Computed values

CoTa2O6 (Fddd)
functional: r2SCAN+U
shear modulus G: 49 GPa
Young's modulus of elasticity: 135 GPa

Mn2O3(OH) (Pc)
functional: r2SCAN+U
volume per atom: 8.7 Å³/atom

Ca2CrN3 (P-1, triclinic)
functional: DFT (r2SCAN)
E_f: -1.16 eV atom⁻¹

Cu6I5Br (P3m1, trigonal)
functional: r2SCAN+D3
E_f: -0.17 eV atom⁻¹

Fe3O2F5 (P-1, triclinic)
functional: r2SCAN+U
net spin moment: 0.00 Bohr magnetons per atom

Gd4CO4 (R-3m)
functional: DFT (r2SCAN)
net spin moment: 0.00 Bohr magnetons per atom

Gd2InSn (I4/mmm, tetragonal)
functional: DFT (r2SCAN)
density: 8.49 g/cm³
cohesive energy (E_coh): 4.12 eV atom⁻¹
electronic density of states at the Fermi level N(E_F): 0.48 per eV per atom

Na2CaZn3As4 (Imm2)
functional: r2SCAN+rVV10
density: 4.79 g/cm³
ΔE vs. competing phases: 30 meV per atom
cohesive energy (E_coh): 2.81 eV atom⁻¹

half-Heusler LiInSn (F-43m)
functional: DFT-PBEsol
density: 5.35 g/cm³
electronic density of states at the Fermi level N(E_F): 0.05 per eV per atom

Co2FeSbO6 (R3, rhombohedral)
functional: r2SCAN+U
volume per atom: 10.7 Å³/atom

Cs2TlBiSb2 (Cm, monoclinic)
functional: r2SCAN+rVV10
volume per atom: 40.2 Å³/atom

BaHfF6 (Fm-3m)
functional: hybrid DFT (HSE06)
net spin moment: 0.00 Bohr magnetons per atom

CrVAsO6 (P42nm, tetragonal)
functional: DFT (r2SCAN)
volume per atom: 9.5 Å³/atom

Rb2FeO2 (I4/mmm)
functional: DFT (r2SCAN)
remark: the magnetic order is undecided
maximum local moment m_max: 2.95 μB
saturation magnetization: 0.00 T
magnitude of the spin polarisation P at the Fermi energy: 0.0 %
FM stabilisation energy against the most favourable competing order: -4 meV per magnetic atom

TiCrAs (I4/mmm)
functional: DFT (r2SCAN)
density: 6.43 g/cm³
cohesive energy (E_coh): 4.31 eV atom⁻¹
electronic density of states at the Fermi level N(E_F): 0.773 per eV per atom

KRhO2 (R-3m, rhombohedral)
functional: DFT-PBE
density: 5.57 g/cm³
cohesive energy (E_coh): 4.26 eV atom⁻¹

Li2O (Fm-3m)
functional: DFT-PBEsol
E_f: -1.87 eV atom⁻¹
experiment: formation enthalpy = -598.73 kJ/mol (antifluorite, 298 K)

Ta3ReOs4B2 (P4/mbm, tetragonal)
functional: DFT-PBE
net spin moment: 0.00 Bohr magnetons per atom

LiCuPaO4 (Imma)
functional: DFT (r2SCAN)
E_f: -2.51 eV atom⁻¹

K2Ni(SeO3)2 (R-3m)
functional: DFT (r2SCAN)
volume per atom: 14.6 Å³/atom

ZrCoNiAl (F-43m, cubic)
functional: DFT (r2SCAN)
density: 6.89 g/cm³
cohesive energy (E_coh): 5.24 eV atom⁻¹
electronic density of states at the Fermi level N(E_F): 0.18 per eV per atom

Ni4MnO5 (I4/m, tetragonal)
functional: r2SCAN+rVV10
maximum local moment m_max: 4.03 μB
saturation magnetization: 0.00 T
FM stabilisation energy against the most favourable competing order: -154 meV per magnetic atom

rock-salt sodium iodide
functional: hybrid DFT (HSE06)
theoretical band gap: 4.78 eV
experiment: band gap = 5.89 eV

iron dioxide (P2/c, monoclinic)
functional: r2SCAN+U
volume per atom: 9.6 Å³/atom
experiment: FeO2 (P1): volume = 14.21 Å³/atom (diffraction)

Na3Cu8Se8 (P-3m1, trigonal)
functional: r2SCAN+rVV10
E_f: -0.46 eV atom⁻¹

LuAlF6 (Cmmm)
functional: DFT (r2SCAN)
net spin moment: 0.00 Bohr magnetons per atom

Fe15MoO24 (P3m1)
functional: r2SCAN+U
density: 5.00 g/cm³
ΔE vs. competing phases: 53 meV per atom

Na2BeSiO4 (Pc, monoclinic)
functional: DD-r2SCANH
theoretical band gap: 8.95 eV

TlAg3Te2 (C2/m)
functional: DFT-PBE
density: 7.63 g/cm³
ΔE vs. competing phases: -3 meV per atom
cohesive energy (E_coh): 2.55 eV atom⁻¹

Se (R-3m)
functional: DFT-PBE
net spin moment: 0.00 Bohr magnetons per atom

SrHgO2 (R-3m)
functional: HSEsol
theoretical band gap: 3.96 eV

Lu2S3 (R-3c)
functional: r2SCAN+rVV10
density: 6.33 g/cm³
ΔE vs. competing phases: 14 meV per atom
cohesive energy (E_coh): 6.00 eV atom⁻¹
experiment: density = 6.26 g/cm³ (corundum)